- Co2NiSi6 (C2/m), Immm order: PBEsol cell volume per atom 12.6 Å3/atom
- baddeleyite-type TiO2, at 8 GPa: HSE06 calculated minimum vertical band gap 3.819 eV; vs measured: TiO2 (anatase, I41/amd) at ambient pressure: smallest direct gap = 3.98 eV (experiment quoted from earlier work)
- Ta3S2 (#39), +3% biaxial strain in the (100) plane: CHGNet 0.3.0 (machine-learned potential) E_strain 8.614 meV atom⁻¹, average in-plane stress (tensile positive) 2.818 GPa
- PtNiSi2 (#26), -1.2% uniaxial strain along [010]: PET-OMAD-S (machine-learned potential) E_strain 0.886 meV atom⁻¹, applied uniaxial stress (σ > 0 for tension) -1.853 GPa
- GeSi2N4 (Imma), -0.8% biaxial strain in the (001) plane: SevenNet-0 (machine-learned potential) lowest ω_opt(Γ) (< 0 if imaginary) 166.5 cm^-1
- ZnTe (P63mc), +2% biaxial strain in the (0001) plane: GLLB-SC calculated minimum vertical band gap 1.801 eV; vs measured: unstrained ZnTe (F-43m): band gap = 2.39 eV (2 K)
- CsH2AsO4 (P21): PBE bulk modulus B_0 17 GPa
- ScGaGeSiO7 (#1), -3% biaxial strain in the (001) plane, other dimensions held: r2SCAN+D3(BJ)-ATM calculated E_gap 5.03 eV
- scotlandite (PbSO3): PBEsol distance from oxygen to the closest atom in its first coordination shell 1.541 angstrom, first-shell O bond distance (max.) 1.547 angstrom
- AuIn2 (Fm-3m): LDA DOS near E_F (about ±0.2 eV) 0.334 states/eV per atom, Fermi velocity averaged over the Fermi surface 11.77 10⁵ m/s, G_Hill 21.60 GPa, polycrystalline Young's modulus (Hill) 59.72 GPa, c11 108.5 GPa, c12 73.07 GPa
- RbMgInP2 (#115): PBE cell volume per atom 31.7 Å3/atom
- BeTe3 (#113): PBEsol crystallographic density D_x 5.596 g/cm³, mean NN distance 2.662 angstrom, length of lattice vector a 7.170 angstrom, c 4.524 angstrom, ⟨d_NN⟩ (Be site, 14-fold coordination) 3.835 angstrom